TPSS run on rocksalt titanium nitride (Fm-3m) finished: DOS within ~0.4 eV of E_F = 0.411 states/eV per atom
PBEsol run on Cl6 K1 Li1 Pd1 (P312), neutral Cl(i) defect, 27-atom supercell finished: net spin magnetisation per cell = 1 Bohr magnetons, maximum site-projected spin moment = 0.185 Bohr magnetons
HSE06 run on Ba2 Mg4 S1 Te5 (C2) finished: mean separation ⟨d⟩ between sulfur and its 2 closest neighbors = 2.530 Å, mean separation ⟨d⟩ between tellurium and its 2 closest neighbors = 2.823 Å
r2SCAN run on Ge1 Nb1 Ti1(100) surface (I4/mmm), 11.2 Å thick layer finished: nearest-neighbor distance averaged over all atoms = 2.628 Å, z_max − z_min of the slab's atomic positions = 9.765 Å, closest atom–atom distance = 2.577 Å
PBEsol run on Cu2O (cuprous oxide) (P43212) finished: average volume per atom = 12.4 Å3/atom [measured: Cu2O (Pn-3m): volume = 12.97 Å³/atom (diffraction)]
HSE06 run on La7 Mg1 (Fm-3m) finished: DOS within ~0.4 eV of E_F = 1.024 states/eV per atom
r2SCAN run on Ge3 Si1 (I-42d), neutral Si(i) defect, 64-site supercell, μ_Ge at the Ge-rich limit (remark: doubtful) finished: defect formation energy = 4.46 eV
r2SCAN run on O16 Ti1 V7 (P1) finished: average volume per atom = 10.3 Å3/atom
r2SCAN run on C4 Nb1 Ta3 (R-3m), Ti(Ta) defect (site 3 of 3), 16.7% Ti substitution finished: lattice parameter a = 3.149 Å, c-axis length = 61.67 Å, mean dopant–neighbour distance over the 6 closest atoms = 2.206 Å, relative change in volume per atom = -0.985 %
HSE06 run on Zn2SnSe3S (Cm) finished: crystal density = 4.915 g/cm3, nearest-neighbor distance averaged over all atoms = 2.422 Å, lattice parameter a = 8.033 Å, lattice parameter b = 7.936 Å, c-axis length = 5.495 Å, lattice parameter β (conventional cell) = 90.95 deg
PBEsol run on Cu1 Ge1 Sr1 (P-6m2) (remark: doubtful) finished: DOS within ~0.4 eV of E_F = 0.573 states/eV per atom
HSEsol run on Ca2Zn2Bi3 (P-1), neutral Bi interstitial, 28-atom cell finished: DOS within ~0.4 eV of E_F = 0.185 states/eV per atom